DFT results

tetragonal ZrCu₂Ga₂ (I4/mmm) | OFR2 | V/N 15.1 A^3/atom
orthorhombic Pt₁₀CuNi (Imm2) | optPBE-vdW | DOS near E_F (about ±0.4 eV) 1.697 states/eV per atom | largest local spin magnetic moment μ_spin 0.000 Bohr magnetons
zinc-blende gallium bismuthide | r²SCAN | bulk modulus 43 GPa
MgCu2Ga (Fm-3m) | PBEsol | bulk modulus 104 GPa
cubic ScPtCuZn (F-43m) | HSE06 (remark: without LO-TO splitting) | highest phonon wavenumber at q = 0 (without LO–TO splitting) 251 1/cm
tetragonal SrNiGeN (P4/nmm) | r²SCAN | electrical resistivity at 300 K 42.9 μΩ-cm
tetragonal BaPt₂As (I-42d) | HSE06 | bulk modulus 76 GPa
Zr4AlC2Sb (P-6m2) | mBEEF | V/N 17.4 A^3/atom
monoclinic Zr₃GeO₈ (C2/m) | TASK | conduction-band effective mass 0.68 m_e
tetragonal LaTi₂CoPd (I4mm) | LDA | ΔH_f -0.39 eV per atom
half-Heusler HfPtGe (F-43m), +2.4% biaxial strain in the (111) plane | B3PW91 | computed band gap E_g 1.78 eV
hexagonal CoGeN₂ (P6₃/mmc) | PET-OMat-S (machine-learned potential) | V/N 10.3 A^3/atom
monoclinic YBiO₄ (C2/c) | PBEsol | bulk modulus 136 GPa
rhombohedral lanthanum oxide (R-3c) | rMS-RPBEl | V/N 17.8 A^3/atom [measured: La2O3 (Ia-3): volume 18.62 Å³/atom (diffraction)]
triclinic HgSc₂SeTe₃ (P1) | B1WC | computed band gap E_g 1.81 eV
trigonal SrAg₂Se₂ (P-3m1) | r²SCAN | ΔH_f -1.03 eV per atom